Computed values

With r²SCAN, we obtain for Se<sub>Te</sub> in chalcopyrite silver indium telluride (1 of 16 replaced) a theoretical maximum bandgap in the neighbourhood of the Fermi energy of 0.523 eV and a theoretical highest occupied to lowest unoccupied eigenvalue gap of 0.523 eV. As measured, undoped AgInTe2 (I-42d) has a band gap of 1.0 eV. With HSE12s, we obtain for V<sub>O</sub>[0] (site 1 of 2) in rhombohedral ZrPbSc<sub>2</sub>O<sub>6</sub> (space group R3, No. 146) (30 atoms/cell) a theoretical maximum bandgap in the neighbourhood of the Fermi energy of 2.131 eV and a theoretical highest occupied to lowest unoccupied eigenvalue gap of 1.628 eV. With HSEsol, we obtain for a neutral V-on-Fe antisite in FeVO4 (space group I-4m2) (24-atom cell) a theoretical maximum bandgap in the neighbourhood of the Fermi energy of 1.808 eV, a theoretical highest occupied to lowest unoccupied eigenvalue gap of 0.458 eV, a net μ<sub>spin</sub> per cell of 5 μB and a maximum spin magnetic moment on a single atom of 3.939 μB. Experiment gives undoped FeVO4 (P-1) an optical gap of 2.1 eV. With r²SCAN, we obtain for V<sub>F</sub>[0] in trigonal PtNaRbF<sub>6</sub> (space group P312, No. 149) (27 atoms/cell) a theoretical maximum bandgap in the neighbourhood of the Fermi energy of 1.733 eV and a theoretical highest occupied to lowest unoccupied eigenvalue gap of 1.733 eV. Calculations on O<sub>i</sub>[0] in tetragonal Ag<sub>2</sub>BaF<sub>8</sub> (space group I422, No. 97) (33 atoms/cell) with PBE0-1/3 yield a theoretical maximum bandgap in the neighbourhood of the Fermi energy of 4.826 eV and a theoretical highest occupied to lowest unoccupied eigenvalue gap of 4.826 eV. Calculations on Mn3WO6 (space group R3) with HSE yield a theoretical maximum bandgap in the neighbourhood of the Fermi energy of 2.860 eV, a theoretical highest occupied to lowest unoccupied eigenvalue gap of 2.860 eV and a maximum spin magnetic moment on a single atom of 4.534 μB. Experimentally, it has an ordered moment of 4.2 μB (Ni3TeO6-type, for Mn, 5 K, neutron powder diffraction). With DFT-LDA, we obtain for Te<sub>Cl</sub>[0] in trigonal SbTeCl (space group P3m1, No. 156) (27 atoms/cell) (remark: doubtful: the moment doesn't fit the electron count, so bands are partly filled on this k-mesh) a theoretical maximum bandgap in the neighbourhood of the Fermi energy of 0.383 eV and a theoretical highest occupied to lowest unoccupied eigenvalue gap of 0.000 eV. With DD-PBE0, we obtain for Ga<sub>Sn</sub> (site 1 of 2) in monoclinic Sn<sub>3</sub>Ca<sub>2</sub>O<sub>8</sub> (space group C2/m, No. 12) (1 of 6 replaced) a theoretical maximum bandgap in the neighbourhood of the Fermi energy of 3.737 eV, a theoretical highest occupied to lowest unoccupied eigenvalue gap of 1.244 eV, a net μ<sub>spin</sub> per cell of 1 μB and a maximum spin magnetic moment on a single atom of 0.236 μB. With r²SCAN, we obtain for Zn<sub>Al</sub> in tetragonal ordered AgAl<sub>0.5</sub>Ga<sub>0.5</sub>Te<sub>2</sub> (space group I-4, No. 82) (1 of 4 replaced) a theoretical maximum bandgap in the neighbourhood of the Fermi energy of 1.112 eV and a theoretical highest occupied to lowest unoccupied eigenvalue gap of 0.000 eV. With DD-r2SCANH, we obtain for V<sub>P</sub>[0] (next to 2 Os and 2 P) in α-osmium tetraphosphide (30 atoms/cell) (remark: doubtful: the moment doesn't fit the electron count, so bands are partly filled on this k-mesh) a theoretical maximum bandgap in the neighbourhood of the Fermi energy of 0.210 eV, a theoretical highest occupied to lowest unoccupied eigenvalue gap of 0.000 eV, a net μ<sub>spin</sub> per cell of 0.500 μB and a maximum spin magnetic moment on a single atom of 0.125 μB. Experiment gives undoped OsP4 (r, CdP4 type, P21/c) a band gap of 0.4 eV (powder, 300 to 500 K, thermal gap, twice the resistivity activation energy, resistivity vs temperature). Calculations on a neutral Hf-on-Sr antisite in SrHfO3 (space group R-3c) (40-atom cell) with GW (G₀W₀@HSE06) yield a theoretical maximum bandgap in the neighbourhood of the Fermi energy of 3.307 eV and a theoretical highest occupied to lowest unoccupied eigenvalue gap of 2.962 eV. As measured, undoped SrHfO3 (cubic perovskite, Pm-3m) has a band gap of 6.1 eV. With RS-DDH, we obtain for Ge<sub>Sn</sub> in monoclinic Sn<sub>2</sub>Tl<sub>2</sub>S<sub>3</sub> (space group C2/c, No. 15) (1 of 8 replaced) a theoretical maximum bandgap in the neighbourhood of the Fermi energy of 1.287 eV and a theoretical highest occupied to lowest unoccupied eigenvalue gap of 1.287 eV. Calculations on Hf substituting for Sn in chalcopyrite ZnSnAs2 (space group I-42d) (1 in 8) with r2SCAN+D3(BJ) yield a theoretical maximum bandgap in the neighbourhood of the Fermi energy of 0.640 eV and a theoretical highest occupied to lowest unoccupied eigenvalue gap of 0.640 eV. In experiments on undoped ZnSnAs2 (I-42d), the band gap is 0.75 eV. Calculations on triclinic CdAgKSe<sub>2</sub> (space group P-1, No. 2) with r²SCAN yield a theoretical maximum bandgap in the neighbourhood of the Fermi energy of 2.035 eV and a theoretical highest occupied to lowest unoccupied eigenvalue gap of 2.035 eV. Calculations on P<sub>Fe</sub> in rhombohedral BFO (1 of 6 replaced) with r2SCAN+rVV10 yield a theoretical maximum bandgap in the neighbourhood of the Fermi energy of 0.870 eV and a theoretical highest occupied to lowest unoccupied eigenvalue gap of 0.049 eV. With HSE, we obtain for ferroelectric LiTaO3 (space group R3c) a theoretical maximum bandgap in the neighbourhood of the Fermi energy of 5.370 eV and a theoretical highest occupied to lowest unoccupied eigenvalue gap of 5.370 eV. Measurements on LiTaO3 (R3c) find a band gap of 4.8 eV (powder, UV-vis diffuse reflectance). Calculations on monoclinic Zn<sub>6</sub>BeS<sub>4</sub>Te<sub>3</sub> (space group Cm, No. 8) with DFT-LDA yield a theoretical maximum bandgap in the neighbourhood of the Fermi energy of 0.898 eV and a theoretical highest occupied to lowest unoccupied eigenvalue gap of 0.898 eV. With DFT-LDA, we obtain for P<sub>O</sub> (site 1 of 3) in monoclinic NaH<sub>3</sub>N<sub>2</sub>C<sub>2</sub>O<sub>3</sub> (space group P2<sub>1</sub>/m, No. 11) (1 of 12 replaced) (remark: doubtful) a theoretical maximum bandgap in the neighbourhood of the Fermi energy of 0.950 eV. With HSE, we obtain for Ti2Fe3Sb2 (space group R3m) a theoretical maximum bandgap in the neighbourhood of the Fermi energy of 1.732 eV and a theoretical highest occupied to lowest unoccupied eigenvalue gap of 1.732 eV. Calculations on v<sub>F</sub>[0] (site 1 of 2) in monoclinic RbH<sub>4</sub>VO<sub>2</sub>F<sub>4</sub> (space group C2/c, No. 15) (24 atoms/cell) with r2SCAN+D3(BJ) yield a theoretical maximum bandgap in the neighbourhood of the Fermi energy of 3.696 eV and a theoretical highest occupied to lowest unoccupied eigenvalue gap of 0.017 eV. With GGA-PBEsol, we obtain for Cl substituting for Te (next to 2 Cd and 2 Zn) in CdZn3Te4 (space group P-4m2) (1 in 16) a theoretical maximum bandgap in the neighbourhood of the Fermi energy of 0.733 eV and a theoretical highest occupied to lowest unoccupied eigenvalue gap of 0.000 eV. Calculations on P<sub>As</sub>[0] in monoclinic ordered NbAs<sub>0.25</sub>P<sub>0.75</sub> (space group Pc, No. 7) (32 atoms/cell) with HSE yield a theoretical maximum bandgap in the neighbourhood of the Fermi energy of 0.321 eV. With mBEEF, we obtain for Ca<sub>Mg</sub> (site 1 of 3) in orthorhombic Zn<sub>2</sub>Mg<sub>5</sub>O<sub>7</sub> (space group Immm, No. 71) (dopant: Ca, 10%) a theoretical maximum bandgap in the neighbourhood of the Fermi energy of 3.676 eV and a theoretical highest occupied to lowest unoccupied eigenvalue gap of 3.676 eV. With HSE, we obtain for Mo<sub>Sr</sub> (12-fold site) in Ruddlesden–Popper Ti<sub>2</sub>Sr<sub>3</sub>O<sub>7</sub> (space group I4/mmm, No. 139) (dopant: Mo, 8.33%) a theoretical maximum bandgap in the neighbourhood of the Fermi energy of 2.108 eV, a theoretical highest occupied to lowest unoccupied eigenvalue gap of 1.122 eV and a net μ<sub>spin</sub> per cell of 4 μB. Measurements on undoped Ti2Sr3O7 (I4/mmm) find a band gap of 3.44 eV (powder, 295 K, diffuse reflectance). With HSE, we obtain for Ti<sub>Ge</sub> in stannite-type CZGS (1 of 4 replaced) a theoretical maximum bandgap in the neighbourhood of the Fermi energy of 1.750 eV and a theoretical highest occupied to lowest unoccupied eigenvalue gap of 1.750 eV. In the lab, undoped Cu2ZnGeS4 (stannite, I-42m) shows a band gap of 2.25 eV (300 K, direct). Calculations on the Cl(S) defect (1-fold site) in PbN2S2 (space group P212121) (substitution level 1/16) with HSE yield a theoretical maximum bandgap in the neighbourhood of the Fermi energy of 1.483 eV and a theoretical highest occupied to lowest unoccupied eigenvalue gap of 0.000 eV. Calculations on orthorhombic SnTi<sub>2</sub>PbO<sub>6</sub> (space group Amm2, No. 38) with GW (G₀W₀@r2SCAN) yield a theoretical maximum bandgap in the neighbourhood of the Fermi energy of 3.036 eV and a theoretical highest occupied to lowest unoccupied eigenvalue gap of 3.036 eV. Calculations on Au substituting for Bi in Bi4Si3O12 (space group I-43d) (1 in 8) with PBE0 yield a theoretical maximum bandgap in the neighbourhood of the Fermi energy of 3.498 eV and a theoretical highest occupied to lowest unoccupied eigenvalue gap of 3.498 eV. Experiment gives undoped Bi4Si3O12 (I-43d) an optical gap of 4.35 eV (single crystal, transmission cut-off wavelength). Calculations on V<sub>Cl</sub>[0] (3-fold site) in alpha-Y<sub>2</sub>NCl<sub>3</sub> (24 atoms/cell) with DFT-LDA yield a theoretical maximum bandgap in the neighbourhood of the Fermi energy of 2.627 eV and a theoretical highest occupied to lowest unoccupied eigenvalue gap of 0.066 eV. Calculations on Se<sub>i</sub>[0] in trigonal ordered GaTe<sub>0.125</sub>Se<sub>0.625</sub>S<sub>0.25</sub> (space group P3m1, No. 156) (48 atoms/cell) with SCAN0 yield a theoretical maximum bandgap in the neighbourhood of the Fermi energy of 2.284 eV and a theoretical highest occupied to lowest unoccupied eigenvalue gap of 2.284 eV. Calculations on F<sub>i</sub>[0] in cubic LuF<sub>3</sub> (lutetium trifluoride) (space group Pm-3m, No. 221) (32 atoms/cell) with HSE yield a theoretical maximum bandgap in the neighbourhood of the Fermi energy of 5.227 eV, a theoretical highest occupied to lowest unoccupied eigenvalue gap of 3.733 eV, a net μ<sub>spin</sub> per cell of 1 μB and a maximum spin magnetic moment on a single atom of 0.494 μB. Calculations on Se<sub>S</sub>[0] (site 1 of 2) in rhombohedral ordered GeS<sub>0.4</sub>Se<sub>0.4</sub>Te<sub>0.2</sub> (space group R3m, No. 160) (40 atoms/cell) with HSE yield a theoretical maximum bandgap in the neighbourhood of the Fermi energy of 0.455 eV and a theoretical highest occupied to lowest unoccupied eigenvalue gap of 0.455 eV.